DFT results

Calculations on V6MoRh (Cmmm) with r2SCAN-L yield a calculated band gap of 0.00 eV.
Calculations on tetragonal NbPt4W3 (I4/mmm) with LDA yield a calculated band gap of 0.00 eV.
With HSE06, we obtain for rhombohedral AsGa3InP3 (R3m) a calculated band gap of 1.15 eV.
Measurements on PtTe (R-3m) find a band gap of 0 eV (a metal, no gap). With HSE06, we obtain for hexagonal PtTe (P63/mmc) a calculated band gap of 0.00 eV.
With HSE06, we obtain for tetragonal KNa2RbSe2 (P4mm) a calculated band gap of 2.94 eV.
Calculations on trigonal Pb5S4Se2Sn (P-3m1) (+2.4% (11-20) biaxial strain, out-of-plane dimension fixed) with LC-ωPBE yield a calculated band gap of 4.46 eV.
With r2SCAN, we obtain for monoclinic I4InNaRb2 (P2/m) (under biaxial strain of -0.75% in the (100) plane) a calculated band gap of 3.10 eV.
With r2SCAN, we obtain for orthorhombic AsBi2Sc4Te (Cmmm) a calculated band gap of 0.00 eV.
With optB86b-vdW, we obtain for monoclinic SiTiZn2 (C2/m) a calculated band gap of 0.00 eV.
Calculations on scheelite CaO4W with HSEsol yield a calculated band gap of 5.66 eV.
With HSE06, we obtain for rhombohedral HfN2NbZr (R3m) a calculated band gap of 0.00 eV.
Calculations on tetragonal AuCuO4Sr2 (P4/mmm) with PBEsol+DMFT yield a calculated band gap of 0.00 eV.